Calculations on Ca2MnI6 in P-31m, no. 162 (at 2 gigapascals) with rev-vdW-DF2 yield a volume strain εV of -9.278 %. Calculations on Lu3TiO in P4/mmm, no. 123 (lattice parameters set to Gd3TiO values) with DFT-PBEsol (remark: doubtful) yield a N(E) within ~0.4 eV of EF of 1.163 states/eV per atom and a maximum site-projected spin moment of 1.248 μB. Calculations on Pt4CoRuCu8 in P2/m, no. 10 with DFT-PBEsol yield a volumetric mass density of 13.49 g/cm3, an average nearest-neighbor distance of 2.556 Å, an a of 4.581 Å, a length of lattice vector b of 2.641 Å, a lattice parameter c of 14.82 Å and a conventional-cell β of 96.09 deg. Calculations on Sr5PbTe6 in P-31m, no. 162 with GAM yield a formation enthalpy of -1.15 eV per atom. Calculations on Rb4NaLiB2P4 in Cm, no. 8 with SevenNet-l3i5 (machine-learned potential) yield a shear modulus (VRH average) of 6.41 GPa, a Young's modulus (Voigt–Reuss–Hill average) of 15.86 GPa, a Hill-averaged Poisson ratio of 0.237, an isotropic aggregate VP of 2.775 km s⁻¹, a S-wave velocity of the polycrystalline material of 1.630 km s⁻¹ and a θD^el of 173.8 K. Calculations on NiCo2Al3 in I4/mmm, no. 139 with DFT-PBEsol yield a N(E) within ~0.4 eV of EF of 0.565 states/eV per atom, a spin polarization around the Fermi energy of 1.36 %, a shear modulus (VRH average) of 75.55 GPa, a Young's modulus (Voigt–Reuss–Hill average) of 199.3 GPa, an elastic tensor component C11 of 330.2 GPa and an elastic tensor component C12 of 49.41 GPa. With DFT-HSE06, we obtain for LaSH in P-6m2, no. 187 (at 9 gigapascals) a V/N of 16.6 A^3/atom. Calculations on MnAlSn in P4/nmm, no. 129 with DFT-PBEsol yield a Hill-averaged Poisson ratio of 0.246, an isotropic aggregate VP of 5.067 km s⁻¹, a S-wave velocity of the polycrystalline material of 2.942 km s⁻¹ and a θD^el of 379.1 K. Calculations on Ti5WMn4 in P4/mmm (at 4 GPa) with TASK yield a computed energy gap of 0.00 eV. With PET-OMat-S (machine-learned potential), we obtain for InGa5Al2P2As6 in Fmm2, no. 42 (-4.5% (001) biaxial strain) a strain energy Es of 33.01 meV per atom and a mean in-plane stress (negative in compression) of -5.312 GPa. With LAK, we obtain for RuSe2 in P4_2/mnm, no. 136 a V/N of 21.3 A^3/atom. Measurements on RuSe2 (Pa-3) find a volume of 17.42 Å³/atom (diffraction). Calculations on V2WGe2 in P4/mbm, no. 127 with HSEsol yield a computed energy gap of 0.00 eV. Calculations on ZrTeSe in P-3m1, no. 164 with DFT-r2SCAN (remark: doubtful: it includes the strain energy of another functional's geometry) yield a formation enthalpy of -1.31 eV per atom. With r²SCAN+rVV10, we obtain for VPt2S6 in R-3, no. 148 (AFM stacking of FM (0001) layers) a V/N of 18.4 A^3/atom. Calculations on CuSnBi in R-3m, no. 166 (at 6 gigapascals) with DFT (LDA) yield a V/N of 21.6 A^3/atom. Calculations on U2RuGa8 in P4/mmm, no. 123 (uniaxial ε_[001] = +2.4%, ε⊥ = 0) with mBEEF (remark: not the ground state) yield a N(E) within ~0.4 eV of EF of 0.757 states/eV per atom and a spin polarization around the Fermi energy of 34.58 %. Calculations on C16H24Cl2N2O4 in P-1, no. 2 with r²SCAN+D3(BJ) yield a computed energy gap of 1.84 eV. With DFT-r2SCAN, we obtain for In3Ga4NAs6 in Cm a volumetric mass density of 5.594 g/cm3, an average nearest-neighbor distance of 2.360 Å, an a of 17.43 Å, a length of lattice vector b of 4.029 Å, a lattice parameter c of 9.905 Å and a conventional-cell β of 111.9 deg. Calculations on Y2GaAl4Si in Amm2, no. 38 (+0.75% (001) biaxial strain) with DFT-r2SCAN yield an a of 4.587 Å, a length of lattice vector b of 6.155 Å, a lattice parameter c of 10.84 Å, a volumetric mass density of 4.162 g/cm3, an average nearest-neighbor distance of 2.745 Å and a distance from aluminum to the closest atom in its first coordination shell of 2.592 Å. With DFT-PBEsol, we obtain for Cs2SiF6 in Fm-3m, no. 225 (remark: without LO-TO splitting) a highest optical phonon frequency at Γ of 703 cm⁻¹. Measurements on it find a highest zone-centre phonon of 723 cm⁻¹ (powder, infrared absorption in Nujol mull). Calculations on ordered In0.6Al0.4N in R-3m, no. 166 with WC yield a formation enthalpy of -0.51 eV per atom. With GW (G0W0@PBE), we obtain for MgLi3 in Pm-3m, no. 221 (remark: doubtful) an average electron speed at the Fermi level of 7.631 10⁵ m/s. Calculations on MgO in R3m, no. 160 with DFT-r2SCAN yield a V/N of 11.8 A^3/atom. Experiment gives MgO (Fm-3m) a volume of 9.44 Å³/atom (diffraction). Calculations on 1T-NbSe2 (uniaxially strained by -2.4% along [11-20]) with HSE06+D3(BJ) yield a N(E) within ~0.2 eV of EF of 0.395 states/eV per atom, an average electron speed at the Fermi level of 6.863 10⁵ m/s, a strain energy Es of 5.828 meV per atom and a uniaxial stress (+ tensile, − compressive) of -4.016 GPa. With GAM, we obtain for AgBC4N4 in P-43m, no. 215 (-0.8% (001) biaxial strain) a computed energy gap of 4.65 eV. Calculations on HfSi3C4 in Amm2, no. 38 (ordered Imm2 structure with 42% unlike-atom pairs) with GFN1-xTB (tight binding) yield a V/N of 12.5 A^3/atom. With vdW-DF2, we obtain for Mg2ZnBN3 in I4/mmm, no. 139 a N(E) within ~0.4 eV of EF of 0.123 states/eV per atom. With DFT-r2SCAN, we obtain for MnFeNi4Ga2 in P4/mmm, no. 123 (uniaxial ε_[001] = +3%, ε⊥ = 0) an average nearest-neighbor distance of 2.524 Å, a distance from manganese to the closest atom in its first coordination shell of 2.568 Å and a maximum first-shell Mn–neighbour separation r_max of 2.693 Å. Calculations on PbGeSO6 in P312, no. 149 with DFT-r2SCAN yield an average electron effective mass of 0.40 mₑ. Calculations on TlGeTe3 in P2_1/m, no. 11 (at 2 gigapascals) with DFT (LDA) (remark: doubtful: the cells may differ in a second way, such as a distortion that only some of them made, so their differences needn't come from the stated change) yield a N(E) within ~0.2 eV of EF of 0.413 states/eV per atom. Calculations on SrMnCl4 in P2/m with MGGAC yield a magnetic moment per atom of 0.83 Bohr magnetons per atom. Calculations on Ba4Ti3O10 in I4/mmm (on the lattice of Ba4Ge3O10) with DFT-HSE06 yield a computed energy gap of 3.29 eV.